Calculated properties

PBEsol run on In4SnTe4 [Pa-3] finished: bulk elastic modulus = 20 GPa
DD-r²SCANH+SOC run on CI4 [I-42m] finished: calculated direct band gap = 2.906 eV, median of the energy distribution of optical transitions = 8.483 eV
PET-OMat-S (machine-learned potential) run on magnesium tetraboride [Pnma, No. 62] finished: mean atomic volume = 9.0 Å³ per atom [experiment: volume 9.04 Å³/atom (diffraction)]
MACE-MPA-0+D3(BJ) (machine-learned potential) run on zinc-blende mercuric selenide, +3.6% shear strain between [110] and [001] finished: E_strain = 2.178 meV atom⁻¹, τ = 0.656 GPa
HSE06 run on MoAg [R-3m, No. 166] finished: DOS near EF (about ±0.2 eV) = 0.545 states/eV per atom, ⟨vF⟩ = 8.489 10⁵ m/s
HSE06+D3 run on O [P42/mnm], at 2 GPa finished: largest local magnetic moment (spin contribution) = 0.830 Bohr magnetons, median of the energy distribution of optical transitions = 17.22 eV
r²SCAN+rVV10 run on AgNaTa₂O₆ [Amm2, No. 38] finished: E_form = -2.61 eV/atom
SCAN run on ZnBeSeTe [P3m1, No. 156] finished: electron effective mass m* = 0.18 m₀